How well do first-principles methods describe orthorhombic Zr7Ni10 (Cmce)?

### Formation energy
| source | value | notes |
|---|---|---|
| DFT (r2SCAN) | -0.432 eV/atom | calculated |
| lab | -886.9 kJ/mol, or -0.5407 eV/atom | formation enthalpy, experimental value quoted from Henaff et al. |

### Volume
| source | value | notes |
|---|---|---|
| DFT (r2SCAN) | 15.09 Å³/atom | calculated |
| lab | 15.42 Å³/atom | 293 K, diffraction |